Crystal, Space group, System, Functional, Volume [Å³/atom], expt.
Ga7P2AsSb4, R3m, -, GGA-PBEsol, 25, -
GaN, -, -, r²SCAN, 11, volume = 11.52 Å³/atom (diffraction)
orthorhombic CCrN₂Nb₂, Immm, "(010) biaxial strain, ε = -1.5%", HSE06, 10, -
hexagonal LiPZn, P6₃mc, -, WC, 15, LiPZn (F-43m): volume = 16.08 Å³/atom (diffraction)
triclinic In₃PSe₃TeZn, P1, -, GGA-PBEsol, 28, -
monoclinic B₆Ni₅Pt, Cm, -, MS0, 9, -
trigonal AsB₃PSb, P3m1, P = 2 GPa, N12, 14, -
tetragonal BaNPd, P4₂/mmc, -, r²SCAN, 21, -
tetragonal S₂Ta₃, I4/mmm, -, HSE06+D3(BJ), 15, S2Ta3 (Aem2): volume = 18.05 Å³/atom (diffraction)
monoclinic S₂SeY₂, C2/c, -, PET-OMat-S (machine-learned potential), 27, -
trigonal Al₂InN₃, P3̄m1, -, GGA-PBEsol, 10, -
orthorhombic Ag₂CdSe₂SnTe₂, Fmm2, -, PET-OMAD-S (machine-learned potential), 30, -
rhombohedral ordered In₀.₄Al₀.₆N, R3̄m, -, PET-OMAD-S (machine-learned potential), 10, -
fergusonite LuNbO₄, -, -, r²SCAN, 12, -
tetragonal ordered Mg₀.₅Cd₀.₅Se, P4/mmm, -, GGA-PBEsol, 21, -
orthorhombic O₂Sr, Cmcm, -, HSE06, 17, O2Sr (I4/mmm): volume = 13.76 Å³/atom (diffraction)
hexagonal Cu₂ScSn₃, P6/mmm, -, GGA-PBEsol, 21, -
tetragonal Br₂Cl₄Rb₂Se, I4/mmm, -, BLYP, 35, -
monoclinic BaO₆SrZn₄, C2/m, -, GGA-PBEsol, 13, -
tetragonal AlRu₂Ta, I4̄m2, -, r²SCAN-L, 15, -
AlB2-type B₂Ti, -, -, TM, 8, volume = 8.55 Å³/atom (diffraction)
cubic MgO₂, -, "(001) biaxial strain, ε = -1%", AM05, 10, -
rhombohedral CdIn₂O₆Zn₂, R3m, P = 5 GPa, MACE-MPA-0 (machine-learned potential), 14, -
tetragonal TaZn, P4/mmm, -, OFR2, 16, -
half-Heusler PdSbY, F4̄3m, -, HSE06, 23, -
Na2O, Fm-3m, -, GGA-PBEsol, 14, volume = 14.25 Å³/atom (diffraction)
Zr2AuAg, I4/mmm, -, LDA, 18, -
tetragonal AuBa₂O₄Sc, P4/mmm, -, r²SCAN, 18, -
orthorhombic B₂Ir₂Y, Fddd, -, HSE06, 14, volume = 14.40 Å³/atom (diffraction)
ScAgZn2, Fm-3m, -, optB88-vdW, 16, -
monoclinic Cs₂S₄SnTh, P2/m, -, OFR2, 31, -
Ag2ScF5, Immm, at 6 GPa, HSE06, 14, -